First-principles data

| formula | symmetry | system | method | remark | mean atomic volume [Å³ per atom] | measured |
|---|---|---|---|---|---|---|
| MgCdSe2 | Cm | - | PET-OMAD-S (machine-learned potential) | - | 27.2 | - |
| NaTl3Br4 | Cmmm | - | MS1 | - | 35.6 | - |
| La4Pt2Zn3Ag3 | Fmm2 | - | r2SCAN+D3(BJ)-ATM | - | 23.1 | - |
| BeAg2SnTe3Se | P1 | - | HSE06 | - | 28.8 | - |
| Ti2V2CN3 | Imm2 | - | PBEsol | - | 9.0 | - |
| CoSnSb | F-43m | - | HSE06 | - | 19.4 | - |
| SrAu4Ag | F-43m | - | r²SCAN | - | 20.6 | - |
| HfSnSe2Te2 | P-3m1 | uniaxial strain ∥ [0001]: -3.6% | HSE06+D3(BJ) | - | 25.7 | - |
| beta-cristobalite SiO2 | I-42d | - | mBEEF | - | 15.2 | SiO2 (P3221): volume = 13.03 Å³/atom (diffraction) |
| NaPCO | R-3 | - | r²SCAN | - | 15.9 | - |
| ZnHfN2 | P3m1 | uniaxial strain ∥ [0001]: +1.5% | PBEsol | - | 12.0 | - |
| Al2Tl2SSe3 | P3m1 | under biaxial strain of -2% in the (0001) plane | r2SCAN+SOC | - | 22.4 | - |
| BaCoNiP2 | I-4m2 | - | LDA | - | 17.0 | - |
| HgSc4As4Se | R3m | uniaxial strain ∥ [11-20]: +1.5% | SevenNet-l3i5 (machine-learned potential) | - | 29.4 | - |
| WN | P6_3mc | - | r²SCAN | - | 10.1 | WN (P-6m2): volume = 10.23 Å³/atom (diffraction) |
| YRuZn2 | I4/mmm | - | r²SCAN | - | 16.7 | - |
| Ir2AuZn3 | P4/mmm | - | PBEsol | - | 14.0 | - |
| Fe6AlGaSi4 | I4/mmm | uniaxial strain ∥ [001]: +3% | PBEsol | - | 10.7 | - |
| Mg4RhCu | P4/mmm | - | r²SCAN | - | 17.1 | - |
| LaLu2NO2 | P-3m1 | - | LDA | - | 13.6 | - |
| Sb2SeSTe | Cc | - | LDA | doubtful: it relaxed to a cell whose proportions differ from the given one's by over 8% | 28.0 | - |
| BeMg3Te2S2 | Cm | - | PBEsol | - | 24.8 | - |
| Cu3Al | P6_3/mmc | - | LDA | - | 11.5 | - |
| AgGaS2 | Cc | - | PBEsol | doubtful: it relaxed to a cell whose proportions differ from the given one's by over 8% | 20.9 | AgGaS2 (I-42d): volume = 21.30 Å³/atom (diffraction) |